Calculated properties

## tetragonal LuMgAlC<sub>2</sub> [P-4m2, #115]
PET-OMAD-S (machine-learned potential) results
bulk elastic modulus: 116 GPa

## orthorhombic W<sub>3</sub>TaGeSi<sub>7</sub> [Imm2, #44]
SevenNet-0 (machine-learned potential) results
bulk elastic modulus: 193 GPa

## BaCl2 [P-62m]
PBE+D3(BJ) results
bulk elastic modulus: 37 GPa
experimental value: BaCl2 (Pnma): bulk modulus = 47.2 GPa

## trigonal ZrTiS<sub>2</sub>Se<sub>2</sub> [P3m1, #156]
PBE+D3(BJ) results
bulk elastic modulus: 39 GPa

## monoclinic TiSiO<sub>4</sub> (titanium orthosilicate) [C2, #5]
rigid-ion Morse (force field) results
bulk elastic modulus: 22 GPa

## rhombohedral Mn<sub>3</sub>TeO<sub>6</sub> (manganese orthotellurate) [R3, #146]
MACE-MPA-0 (machine-learned potential) results
bulk elastic modulus: 139 GPa

## cubic Au<sub>3</sub>NbSe<sub>4</sub> [P-43m, #215]
DFT-PBE results
bulk elastic modulus: 31 GPa

## orthorhombic Ag<sub>2</sub>CuPb [Pmn2<sub>1</sub>, #31]
PET-OMAD-S (machine-learned potential) results
bulk elastic modulus: 75 GPa

## trigonal HfTiSSe<sub>3</sub> [P3m1, #156], on the lattice of HfZrSSe3
PBE+D3(BJ) results
bulk elastic modulus: 24 GPa

## rhombohedral ScAl<sub>5</sub>N<sub>6</sub> [R3, #146]
DFT-PBE results
bulk elastic modulus: 179 GPa

## orthorhombic Ag<sub>2</sub>Se (silver selenide) [Cmce, #64]
DFT-r2SCAN results
remark: doubtful: it relaxed to a cell whose proportions differ from the given one's by over 8%
bulk elastic modulus: 65 GPa

## rock-salt PbTe [Fm-3m]
PET-OMAD-S (machine-learned potential) results
bulk elastic modulus: 40 GPa
experimental value: bulk modulus = 42.6 GPa (single crystal, 200 K, from single-crystal elastic constants)

## tetragonal CoPtSi<sub>4</sub> [P4/mmm, #123]
PET-OMat-S (machine-learned potential) results
bulk elastic modulus: 151 GPa

## tetragonal Ga<sub>3</sub>NAs<sub>2</sub> [I-4m2, #119]
PET-OMat-S (machine-learned potential) results
bulk elastic modulus: 78 GPa

## hexagonal LiBaBi [P-6m2, #187]
DFT-PBEsol results
bulk elastic modulus: 29 GPa

## Ca3PF3 [Pm-3m]
DFT-PBE results
bulk elastic modulus: 48 GPa

## rhombohedral SrSnNCl [R3m, #160]
PET-MAD-S 1.6 (machine-learned potential) results
bulk elastic modulus: 24 GPa

## monoclinic PtNi<sub>2</sub>PdGe<sub>2</sub>Si<sub>2</sub> [Pm, #6]
PET-OMat-S (machine-learned potential) results
bulk elastic modulus: 143 GPa

## tetragonal TiNbB<sub>2</sub> [P4/mmm, #123]
PET-MAD-S 1.6 (machine-learned potential) results
bulk elastic modulus: 191 GPa

## 6H-SiC [P63mc], started as P63mc
MEAM (force field) results
bulk elastic modulus: 230 GPa
experimental value: bulk modulus = 226 GPa (6H polytype, single crystal, 300 K, single-crystal XRD in diamond anvil cell)

## cubic Li<sub>2</sub>InCd [Fm-3m, #225], at 2 GPa
DFT (LDA) results
bulk elastic modulus: 56 GPa

## orthorhombic ordered Ta<sub>0.5</sub>Nb<sub>0.5</sub>P [Imm2, #44]
MACE-MPA-0 (machine-learned potential) results
bulk elastic modulus: 207 GPa

## Ag (silver)
DFT-r2SCAN results
bulk elastic modulus: 105 GPa
experimental value: bulk modulus = 100 GPa (approximate value)

## tetragonal In<sub>2</sub>TlAlSb<sub>4</sub> [P-4m2, #115]
MACE-MPA-0 (machine-learned potential) results
bulk elastic modulus: 42 GPa

## InSb (indium antimonide)
DFT-r2SCAN results
bulk elastic modulus: 42 GPa
experimental value: bulk modulus = 46.9 GPa (298 K, adiabatic)

## orthorhombic GeWO<sub>5</sub> [Amm2, #38]
PET-OMat-S (machine-learned potential) results
bulk elastic modulus: 166 GPa

## Cu2CN2 [I4/mmm]
DFT-PBEsol results
bulk elastic modulus: 118 GPa

## monoclinic CdNiCl<sub>4</sub> [C2/m, #12]
rVV10 results
bulk elastic modulus: 29 GPa

## CsTe2Se6 [R-3m]
MACE-MPA-0 (machine-learned potential) results
bulk elastic modulus: 18 GPa

## trigonal ordered Sn<sub>0.5</sub>Ge<sub>0.5</sub> [P3m1, #156]
PET-OMAD-S (machine-learned potential) results
bulk elastic modulus: 49 GPa

## monoclinic Sc<sub>2</sub>CoRuO<sub>6</sub> [C2/m, #12]
SevenNet-l3i5 (machine-learned potential) results
bulk elastic modulus: 87 GPa

## AlCu2GaO4 [P-3m1]
MACE-MPA-0 (machine-learned potential) results
bulk elastic modulus: 151 GPa